First-principles data

Crystal; Symmetry; Theory; Remark; Result; lab value
Ga11P9Se2S; I212121; hybrid DFT (HSE06); -; computed band gap 2.4 eV; -
TiMoN; P4/nmm; DFT (r2SCAN); -; net magnetic moment 0.0 μB/atom; -
cobalt antimonate; P-31m; derived from r2SCAN+U and from harmonic phonons (PBEsol); -; harmonic heat capacity per volume at 298 K by PBEsol 2.69 MJ/(m³·K); -
TlScSe2; P63/mmc; hybrid DFT (HSE06); -; computed band gap 0.8 eV; -
Rb2TlLuF6; Fm-3m; r2SCAN, of the electrons alone, at long wavelengths; -; "refractive index 1.515; birefringence 0.000"; -
LuZrTcZn; P4mm; r2SCAN+rVV10; -; net magnetic moment 0.0 μB/atom; -
SrCaSi; Pnma; DFT (r2SCAN); without LO-TO splitting; highest zone-center phonon frequency 245 cm-1; -
Hf2AuC; P63/mmc; DFT-PBEsol; -; resistivity at 300 K of a square wire 8 nm wide 38.8 μΩ cm; -
La3Ti2N6; I4/mmm; DFT (r2SCAN); -; resistivity at 300 K of a square wire 8 nm wide in r2SCAN 57.5 μΩ cm; -
NbSe2Br2; P-1; vdW-DF-cx; -; volume 26 Å³/atom; volume 26.08 Å³/atom (293 K, diffraction)
inverse perovskite Sc3AlN; -; DFT-PBEsol; -; "logarithmic mean energy of the phonons that couple 30.4 meV; product of λ and the phonons' mean square energy 212 meV²"; -
VGeAs; P4/nmm; DFT (r2SCAN); -; "density 7.23 g/cm³; energy above competing phases 164 meV/atom; cohesive energy 4.08 eV/atom; states at Fermi level 0.27 per eV per atom"; -